BaCu3O4 (Cmmm): theory against experiment

### Volume
| source | value | notes |
|---|---|---|
| measured | 14.80 Å³/atom | diffraction |
| measured | 14.97 Å³/atom | diffraction |
| BEEF-vdW | 15.78 Å³/atom | calculated |
| PET-OMat-S (machine-learned potential) | 15.54 Å³/atom | calculated |
| DFT-HSE06 | 15.04 Å³/atom | calculated |
| N12 | 14.82 Å³/atom | calculated |
| CHGNet 0.3.0 (machine-learned potential) | 15.22 Å³/atom | calculated |
| r²SCAN+U+rVV10 | 14.67 Å³/atom | calculated |
| DFT-PBEsol | 14.71 Å³/atom | calculated |
| r²SCAN+U | 14.96 Å³/atom | calculated |
| DFT-PBE | 15.49 Å³/atom | calculated |
| DFT (LDA) | 14.18 Å³/atom | calculated |
| r²SCAN+rVV10 | 14.65 Å³/atom | calculated |
| SevenNet-l3i5 (machine-learned potential) | 15.54 Å³/atom | calculated |
| DFT-r2SCAN | 14.94 Å³/atom | calculated |
| MACE-MPA-0 (machine-learned potential) | 15.64 Å³/atom | calculated |